| compound | symmetry | case | method | remark | result | lab value |
|---|---|---|---|---|---|---|
| stannite CZGSe | - | - | PBEsol | - | atomic volume 21.4 Å3/atom | volume 21.73 Å³/atom (diffraction) |
| tetragonal Ba₂GeO₆Zr | P4/mmm | - | PBEsol | - | calculated band-gap energy 1.76 eV | - |
| pseudobrookite-type aluminium titanate | - | +2.4% uniaxial strain along [010], other dimensions held | HSE06 | - | calculated Eg (direct) 4.957 eV | - |
| half-Heusler GePtTi | F4̄3m | +2% uniaxial strain along [111], other dimensions held | r2SCAN | - | E(ε) − E(0) 5.790 meV per atom; σ (uniaxial, tension positive) 5.420 GPa | - |
| TiAuZnAl | F-43m | - | PBEsol | - | E_f -0.30 eV atom⁻¹ | - |
| MgHfIrGa | F-43m | - | r2SCAN | - | minimum optical phonon frequency ω_min at the Γ point (imaginary modes negative) 96.21 1/cm | - |
| orthorhombic NiO₂Zn | Pmmm | - | HSE06 | - | calculated band-gap energy 3.19 eV | - |
| Zr4Nb4Al3Ga | Amm2 | - | PBEsol | without LO-TO splitting | highest-frequency Γ mode without LO–TO splitting 337 1/cm | - |